Calculated properties

According to TPSS, Ga2At3 (#141) (-1.5% equibiaxial strain in (110)) (remark: doubtful) has a mean density of states in a window of roughly ±0.2 eV centred on EF of 0.153 states/eV per atom.
According to HISS, YCu6Sb (#123) has an average volume per atom of 16 Å³ per atom.
Experimentally, LaVO4 (monoclinic monazite, P21/c) has a band gap of 3.4 eV (powder, 300 K, diffuse reflectance). At the MS1 level, LaVO4 (I41/a) shows a theoretical band gap of 3.4 eV.
According to rVV10, HfMo2Se5Te (#8) has an average volume per atom of 24 Å³ per atom.
At the DFT-HSE06 level, Cd2Be2SSe3 (#156) shows a calculated density of 4.854 g cm⁻³, a nearest-neighbor distance averaged over all atoms of 2.325 Å, a unit-cell edge length a of 3.909 Å, a lattice parameter c of 13.23 Å and a mean distance d_avg of the 4 nearest atoms from the Be site of 2.308 Å.
At the DFT-HSE06 level, MgCuAl (Imma) (remark: without LO-TO splitting) shows a highest Γ-point phonon frequency of 422 cm-1.
At the DFT (LDA) level, CdHgSeTe (#160) (+3% equibiaxial strain in (0001)) (remark: without LO-TO splitting) shows a highest Γ-point phonon frequency of 172 cm-1.
At the mBJ level, CsSbTe2 (#166) (remark: doubtful) shows a harmonic mean of the directional hole effective masses of 0.599 mₑ.
At the r2SCAN+D3(BJ) level, RaP2O6 (#162) (same cell size and shape as RaAs2O6) (remark: without LO-TO splitting) shows a highest Γ-point phonon frequency of 817 cm-1.
Experimentally, Ag3PS4 (Pmn21) has a volume of 21.32 Å³/atom (diffraction). According to HISS, Ag3PS4 (#121) has an average volume per atom of 22 Å³ per atom.
At the DFT-PBEsol level, BeZn3S4 (#115) (remark: without LO-TO splitting) shows a highest Γ-point phonon frequency of 562 cm-1.
According to DFT-HSE06, YZrF6 (Fm-3m) (+0.5% uniaxial strain along [110]) has a theoretical band gap of 0.0 eV.
At the PET-OMAD-S+D3(BJ) (machine-learned potential) level, Al2BAs3 (#119) (+0.75% equibiaxial strain in (001)) shows an average volume per atom of 19 Å³ per atom.
According to DFT-PBEsol, CdHg2STe2 (#21) (remark: without LO-TO splitting) has a highest Γ-point phonon frequency of 213 cm-1.
According to DFT-r2SCAN, BSi2P (#122) (P = 4 GPa) (remark: without LO-TO splitting) has a highest Γ-point phonon frequency of 793 cm-1.
According to PET-OMAD-S (machine-learned potential), phi-AgIn2 (I4/mcm) (-1.5% biaxial strain in the (110) plane) has a lowest optical phonon frequency at Γ (imaginary shown as negative) of 43.01 cm-1.
At the DFT-r2SCAN level, In7P2As3Sb2 (#160) (uniaxial strain ε = -2.25% along [1-100]) shows a strain-induced change in total energy of 3.093 meV/atom and an axial stress under uniaxial loading (tensile positive) of -1.559 GPa.
At the r2SCAN+D3(BJ) level, Sr2SeI2 (#164) shows an average volume per atom of 39 Å³ per atom.
At the DFT (LDA) level, GaO (Immm) (at 4 GPa) shows a theoretical smallest direct gap of 2.039 eV.
At the M05-2X level, Pb2AlNbO6 (#25) shows a theoretical band gap of 5.8 eV.
When S (R-3) at ambient pressure is measured, the highest zone-centre phonon is 471 cm⁻¹ (183 K, Raman). According to DFT (LDA), rhombohedral S (P = 0.5 GPa) (remark: without LO-TO splitting) has a highest Γ-point phonon frequency of 439 cm-1.
According to OFR2, TiZrB2 (#38) has an E_f of -0.8 eV/atom.
At the TPSSh level, Cs5CuO2Te (#123) (P = 0.5 GPa) shows a theoretical smallest direct gap of 1.800 eV.
According to DFT-r2SCAN, CoNiIn2 (#123) has a lowest optical phonon frequency at Γ (imaginary shown as negative) of 110.8 cm-1.
At the r2SCAN+SOC level, CdSnSe (#156) shows an E_f of -0.2 eV/atom.
According to HSE06+D3(BJ), Y2N (#166) has a mean density of states in a window of roughly ±0.2 eV centred on EF of 0.633 states/eV per atom.
According to r2SCAN+SOC, Ti2NbIr (#131) has a theoretical band gap of 0.0 eV.
According to OFR2, Mn2RuSi (F-43m) (remark: doubtful) has a theoretical band gap of 0.0 eV.
According to DFT-PBEsol, Ca2Cu3Sb (R-3m) has an E_f of -0.3 eV/atom.
At the DFT-r2SCAN level, SrLa2ZnO5 (#140) shows an average volume per atom of 15 Å³ per atom.
At the r2SCAN+D3(BJ)-ATM level, Pt3Se8 (#148) shows an E_f of -0.2 eV/atom.
According to DFT-r2SCAN, Ba3PtAu2P3 (#155) has a mean density of states in a window of roughly ±0.2 eV centred on EF of 0.162 states/eV per atom.